Simulation summary

DFT-r2SCAN predicts that TiO2 (titanium(IV) oxide) in I-42d has a ΔHf of -3.14 eV atom⁻¹. In experiments on TiO2 (phase not stated), the formation enthalpy is -944.7 kJ/mol (from enthalpy of combustion of the metal).
r²SCAN+rVV10 gives SrCrSi2O6 in P-1 a largest site-resolved magnetic moment of 2.77 Bohr magnetons, a saturation magnetic polarisation Js of 0.00 T and a FM stabilisation energy against the most favourable competing order of -251 meV per magnetic atom.
DFT-r2SCAN predicts that LaCoGe in P4/nmm (nonmagnetic calculation) has an atomic volume of 20.7 Å3/atom. In experiments on LaCoGe (P4/nmm), the volume is 20.60 Å³/atom (diffraction).
DFT-r2SCAN gives CaBi3 in Fm-3m a ΔHf of -0.23 eV atom⁻¹.